Calculated properties

compound & symmetry & case & functional & remark & result & experiment \\
\hline
InGa₂ScN₄ & P3m1 & +1% uniaxial strain along [0001], other dimensions held & PBEsol & doubtful & mean high-frequency relative permittivity 6.836 & - \\
rock-salt TlBr & Fm-3m & - & r2SCAN & - & mean high-frequency relative permittivity 4.518; long-wavelength refractive index n∞ averaged over polarisation directions 2.126; double refraction (ne − no) 0.000 & TlBr (CsCl type, Pm-3m): electronic permittivity 5.41; TlBr (Pm-3m): refractive index 2.3 (at 750 nm) \\
CuAu-ordered Ga2AsP & P-4m2 & on the lattice of Al2AsP & PBE & doubtful & mean high-frequency relative permittivity 12.83; long-wavelength refractive index n∞ averaged over polarisation directions 3.582 & - \\
CdTe & - & +1% uniaxial strain along [111] & PBEsol & doubtful & mean high-frequency relative permittivity 9.592; long-wavelength refractive index n∞ averaged over polarisation directions 3.097 & unstrained CdTe (F-43m): electronic permittivity 7.21, refractive index 2.67 (at 2000 nm) \\
vacancy-ordered double perovskite Cs2PbCl6 & Fm-3m & at 3 GPa & PBE & doubtful & mean high-frequency relative permittivity 3.753; long-wavelength refractive index n∞ averaged over polarisation directions 1.937 & - \\
RbCl & Pm-3m & -0.5% biaxial strain in the (110) plane & PBE & - & mean high-frequency relative permittivity 2.707 & unstrained RbCl (Fm-3m): electronic permittivity 2.2 \\
NaMgP & P6₃mc & - & LDA & doubtful & mean high-frequency relative permittivity 7.474; long-wavelength refractive index n∞ averaged over polarisation directions 2.734 & - \\
wurtzite GaP & P6₃mc & - & PBE & doubtful & mean high-frequency relative permittivity 10.35 & GaP (F-43m): electronic permittivity 9.075 (single crystal) \\
Sr4As2O & I4/mmm & - & PBEsol & doubtful & mean high-frequency relative permittivity 8.636 & - \\
ilmenite-type CdSnO₃ & - & - & PBEsol & doubtful & mean high-frequency relative permittivity 4.971; long-wavelength refractive index n∞ averaged over polarisation directions 2.230 & - \\
Si & - & - & LDA & - & mean high-frequency relative permittivity 13.41; long-wavelength refractive index n∞ averaged over polarisation directions 3.662; double refraction (ne − no) 0.000 & electronic permittivity 12 (rounded value), refractive index 3.42 (mid-infrared) \\
rocksalt PbTe & Fm-3m & at 1.5 GPa & PBEsol & doubtful & mean high-frequency relative permittivity 32.23; long-wavelength refractive index n∞ averaged over polarisation directions 5.677 & PbTe (Fm-3m) at ambient pressure: electronic permittivity 31.8, refractive index 5.48 (at 18520 nm) \\
GeSiO4 & Cmmm & +2.4% uniaxial strain along [001] & PBE+D3(BJ) & - & mean high-frequency relative permittivity 3.932 & - \\
Ca2VN3 & C2/c & - & r2SCAN+D3(BJ)-ATM & - & mean high-frequency relative permittivity 6.359; long-wavelength refractive index n∞ averaged over polarisation directions 2.522 & - \\
PbCdSe2 & R-3m & - & PBE & doubtful & mean high-frequency relative permittivity 15.47; long-wavelength refractive index n∞ averaged over polarisation directions 3.933 & - \\
ordered Mg₀.₂₅Zn₀.₇₅O & P3m1 & +2.4% biaxial strain in the (0001) plane & PBE & doubtful & mean high-frequency relative permittivity 4.461; long-wavelength refractive index n∞ averaged over polarisation directions 2.112 & - \\